Computed values

1. Sr4FeScO8 [P4/mmm, No. 123]: r2SCAN meta-GGA mean atomic volume 14.0 A^3/atom
2. IrCuB [Fddd, No. 70]: DFT (PBE) net spin moment 0.00 μB per atom
3. Ag2Sr8Se9 [R-3m, No. 166]: DFT (PBE) formation energy per atom -1.76 eV atom⁻¹
4. Cs3CdCl5 [I4/mcm, No. 140]: r²SCAN+rVV10 density 3.69 g/cc, E_hull (compound itself excluded from the hull) 28 meV/atom, E_coh per atom 3.19 eV atom⁻¹
5. TlBr [P-6m2, No. 187]: vdW-DF-cx mean atomic volume 35.2 A^3/atom [observed: TlBr (Pm-3m): volume 31.52 Å³/atom (diffraction)]
6. CuNiF5 [C2/c, No. 15]: r²SCAN+U formation energy per atom -1.85 eV atom⁻¹
7. vacancy-ordered double perovskite Rb2PdI6: HSE06 hybrid DFT computed VBM–CBM gap 0.38 eV
8. ZrTi6Ta [P-6m2]: r2SCAN meta-GGA density 6.41 g/cc, E_hull (compound itself excluded from the hull) 79 meV/atom, E_coh per atom 5.14 eV atom⁻¹, electronic density of states at the Fermi level N(E_F) 1.30 per eV per atom
9. Zr3GeB4 [P-6m2, No. 187]: DFT (PBE) formation energy per atom -0.92 eV atom⁻¹
10. LiCuTa2S4 [Pnnm, No. 58]: r²SCAN+rVV10 net spin moment 0.00 μB per atom
11. TiMn2Pt3Sn3 [Imm2, No. 44]: r²SCAN+rVV10 computed VBM–CBM gap 0.00 eV
12. K3BiAs2 [C2, No. 5]: r2SCAN meta-GGA formation energy per atom -0.52 eV atom⁻¹
13. Be3SiB2 [I-42d]: DFT (PBE) density 2.46 g/cc, E_hull (compound itself excluded from the hull) -28 meV/atom, E_coh per atom 4.76 eV atom⁻¹
14. NaCl-type MgPo: HSEsol formation energy per atom -0.73 eV atom⁻¹
15. Cs2ScAlS4 [C2/c, No. 15]: G0W0 with the Bethe-Salpeter equation (from r²SCAN) computed G0W0+BSE optical gap 4.05 eV, lowest G₀W₀-BSE excitation energy at Q = 0 4.05 eV, computed exciton binding energy included in the optical gap 1.11 eV
16. BaMnPdAs2 [P4/nmm, No. 129]: r2SCAN meta-GGA maximum local magnetic moment 3.99 μB, saturation magnetisation μ_0M_s 0.00 T, unsigned degree of spin polarisation at E_F 0.0 %, magnetic energy difference ΔE = E_other − E_FM (lowest-energy other order) -379 meV per magnetic atom
17. NaOH·3H2O [Cm, No. 8]: r²SCAN+rVV10 density 1.62 g/cc, E_hull (compound itself excluded from the hull) 21 meV/atom, E_coh per atom 3.58 eV atom⁻¹
18. PdPt2S6 [P-31m, No. 162]: HSE06+D3 formation energy per atom -0.35 eV atom⁻¹
19. α-PbO [P4/nmm, No. 129]: r²SCAN+rVV10 density 9.34 g/cc, E_coh per atom 4.25 eV atom⁻¹ [observed: density 9.14 g/cm³ (litharge, tetragonal, specific gravity), cohesive energy 3.4214 eV per atom (red, 0 K)]
20. KNaPtS2 [Cmc21]: r²SCAN+rVV10 net spin moment 0.00 μB per atom
21. Cu2WO4 [I4_1/amd, No. 141]: DFT (PBE) net spin moment 0.00 μB per atom
22. K2Fe5O8 [P-3, No. 147]: r²SCAN+U formation energy per atom -1.57 eV atom⁻¹
23. Hf4N3 [R-3m, No. 166]: r2SCAN meta-GGA K_0 236 GPa
24. InSbSe3 [R3m]: rev-vdW-DF2 net spin moment 0.00 μB per atom
25. Sr4FeBe(CN)4 [C2/m, No. 12]: r2SCAN meta-GGA maximum local magnetic moment 1.51 μB, saturation magnetisation μ_0M_s 0.00 T, unsigned degree of spin polarisation at E_F 0.0 %, magnetic energy difference ΔE = E_other − E_FM (lowest-energy other order) -10 meV per magnetic atom
26. TlSr2MnO5 [P4/mmm, No. 123]: r²SCAN+U density 6.91 g/cc, E_hull (compound itself excluded from the hull) 35 meV/atom
27. SrMg2P2 [I4/mmm, No. 139]: r2SCAN meta-GGA formation energy per atom -1.01 eV atom⁻¹
28. InAlP2 [Pmc2_1, No. 26]: r2SCAN meta-GGA density 3.68 g/cc, E_hull (compound itself excluded from the hull) 11 meV/atom, E_coh per atom 3.74 eV atom⁻¹
29. LiCo(CN2)2 [C2/c]: r²SCAN+rVV10 formation energy per atom -0.18 eV atom⁻¹
30. KIn2F7 [Cmmm]: r2SCAN meta-GGA density 4.91 g/cc, E_hull (compound itself excluded from the hull) 29 meV/atom, E_coh per atom 4.05 eV atom⁻¹ [observed: KIn2F7 (P21/m): density 4.58 g/cm³ (single crystal, measured density)]
31. rocksalt SrSe: HSEsol formation energy per atom -2.30 eV atom⁻¹ [observed: formation enthalpy -385.8 kJ/mol (298 K)]
32. FeSc4I4 [Ibam]: r²SCAN+rVV10 density 4.33 g/cc, E_hull (compound itself excluded from the hull) -38 meV/atom, E_coh per atom 4.03 eV atom⁻¹